{"compound": "Bi2CuRhO6", "space_group": "P2_1/c", "method": "r²SCAN", "cell volume per atom [Å3/atom]": 12.4}
{"compound": "In4SbSe3", "space_group": "I4/mmm", "method": "r²SCAN+rVV10", "cell volume per atom [Å3/atom]": 25.4}
{"compound": "AlCrWO6", "space_group": "P-31c", "method": "r²SCAN+U", "cell volume per atom [Å3/atom]": 9.9}
{"compound": "RbHgICl2", "space_group": "Pmmn", "method": "r²SCAN+rVV10", "cell volume per atom [Å3/atom]": 31.9}
{"compound": "CaF2", "space_group": "P42/mnm", "method": "r²SCAN", "cell volume per atom [Å3/atom]": 15.8, "measured": "CaF2 (Fm-3m): volume = 13.59 Å³/atom (diffraction)"}
{"compound": "ScRuGa2", "space_group": "Fm-3m", "method": "r²SCAN", "cell volume per atom [Å3/atom]": 15.3}
{"compound": "NiPt3Zn2", "space_group": "P4/mmm", "method": "r²SCAN", "cell volume per atom [Å3/atom]": 13.8}
{"compound": "Sr2Pt3AuGe4", "space_group": "P-4m2", "method": "r²SCAN", "cell volume per atom [Å3/atom]": 20.1}